First-principles data

- Li2CdPb (Fm-3m): PBE density of states within about 0.2 eV of the Fermi level 0.330 states/eV per atom, mean Fermi velocity 10.70 10⁵ m/s
- WNbTe4 (P-6m2), +1% uniaxial deformation along [1-100], cell otherwise fixed: PBE density of states within about 0.2 eV of the Fermi level 0.535 states/eV per atom
- beta-Sn<sub>3</sub>N<sub>4</sub>, under biaxial strain of +3% in the (0001) plane: PBEsol strain normal to the (0001) plane -1.472 %
- tetragonal CaMn<sub>2</sub>Ge<sub>2</sub> (I4/mmm): vdW-DF2 (remark: doubtful: it includes the strain energy of another functional's geometry) formation energy -0.26 eV per atom
- cubic Cs<sub>2</sub>InSbBr<sub>6</sub> (Fm-3m), under biaxial strain of -2% in the (111) plane: PBE volume 41.2 Å³ per atom
- monoclinic ordered Ge<sub>0.5</sub>Si<sub>2.5</sub>N<sub>4</sub> (Pm): PBE computed smallest direct gap 4.048 eV
- trigonal LaScO<sub>3</sub> (P3m1): r2SCAN elastic constant C44 63.12 GPa
- monoclinic Ge<sub>2</sub>Bi<sub>2</sub>Te<sub>5</sub> (Cm), +2.25% uniaxial deformation along [100]: PET-MAD-S 1.6 (machine-learned potential) volume 33.8 Å³ per atom
- Mn3Co3S8 (R-3m), -1.2% biaxial strain in the (0001) plane: BLYP magnetic moment 0.42 μB per atom
- rhombohedral Zn<sub>2</sub>ZrGeO<sub>6</sub> (R3): rigid-ion Morse (force field) shear modulus (Hill average) 106.9 GPa, Young's modulus (Hill average) 275.2 GPa, elastic constant C11 362.4 GPa, elastic constant C12 134.3 GPa, elastic constant C13 145.0 GPa, elastic constant C33 363.6 GPa
- hexagonal Rb<sub>3</sub>VF<sub>8</sub> (P6<sub>3</sub>mc): r2SCAN magnetic moment 0.00 μB per atom
- orthorhombic RuCoIrPtSi<sub>8</sub> (Pmm2): PBE computed band gap 0.00 eV
- orthorhombic TaWSi<sub>2</sub> (Pmmm), at 3 GPa: PBE volume 14.9 Å³ per atom
- monoclinic GaAlO<sub>3</sub> (Cm), under biaxial strain of -4.5% in the (001) plane: PBEsol energy relative to the unstrained cell 40.09 meV/atom, mean in-plane stress, positive in tension -12.02 GPa
- NaCl-type MgTe: LDA volume 25.4 Å³ per atom; vs measured: MgTe (P63mc): volume = 33.00 Å³/atom (diffraction)
- orthorhombic LiFePO<sub>4</sub> (Pnma), +1.5% uniaxial deformation along [100]: PET-OMat-S (machine-learned potential) (remark: not the ground state) volume 10.8 Å³ per atom; vs measured: unstrained LiFePO4 (Pnma): volume = 10.39 Å³/atom (293 K, diffraction)